Simulation summary

Calculations on Ti<sub>3</sub>W<sub>3</sub>Al<sub>2</sub>C<sub>4</sub> [P3m1] with revPBE yield a DOS within ~0.4 eV of E<sub>F</sub> of 0.460 states/eV per atom.

With GW (G₀W₀@PBE), we obtain for Sc<sub>2</sub>Ge<sub>2</sub>Te<sub>5</sub> [P-3m1] (at 8 GPa) a computed band gap of 0.41 eV.

With PET-MAD-S 1.6 (machine-learned potential), we obtain for HfNb<sub>2</sub>CN<sub>2</sub> [Imm2] (-2.4% uniaxial strain along [010]) a total energy per atom referenced to zero strain of 12.47 meV per atom and a σ (uniaxial, tension positive) of -15.20 GPa.

With DFT (PBEsol), we obtain for Ga3Zn [Pm-3m] (remark: without LO-TO splitting) a maximum zone-center phonon frequency (no LO-TO splitting) of 165 1/cm.

Calculations on NaNS<sub>2</sub> [Imm2] with rSCAN yield a CBM effective mass of 1.63 m_e.

Calculations on CdSiCS [P3m1] with DFT (PBEsol) yield a Debye temperature from elastic constants of 477.4 K.

With DFT (PBEsol), we obtain for Fe2CoPd5 [P4/mmm] (-0.75% biaxial strain in the (100) plane) a unit-cell parameter c of 3.727 Å, a density ρ of 10.93 g/cm³, a ⟨d<sub>NN</sub>⟩ of 2.633 Å, a distance from cobalt to the closest atom in its first coordination shell of 2.633 Å, a largest Co–ligand distance in the first coordination shell of 2.695 Å and a strain component in the direction normal to (100) of 0.641 %.

Calculations on ScAlO3 [R32] with AM05 (remark: doubtful) yield a CBM effective mass of 3.19 m_e.

With DFT (r2SCAN), we obtain for hafnium(IV) silicate (HfSiO<sub>4</sub>) [P-42<sub>1</sub>m] (at 5 GPa) a mean atomic volume of 9.8 Å3/atom. Experiment gives HfSiO4 (I41/amd) at ambient pressure a volume of 10.73 Å³/atom (diffraction).

With DFT (r2SCAN), we obtain for ZrSiC2 [R3m] a lowest zone-center optical phonon frequency (negative if imaginary) of 144.1 1/cm.

With DFT (PBE), we obtain for Mg<sub>8</sub>Ni<sub>4</sub>C [Fd-3m] an enthalpy of formation of -0.14 eV per atom.

Calculations on MoVS<sub>2</sub>Se<sub>2</sub> [P3m1] with PBE+D3(BJ) (remark: doubtful: the average over energy may be far from the value at the Fermi level itself, and can even change the other way) yield a DOS within ~0.2 eV of E<sub>F</sub> of 0.295 states/eV per atom and a spin polarisation near the Fermi level of -37.20 %.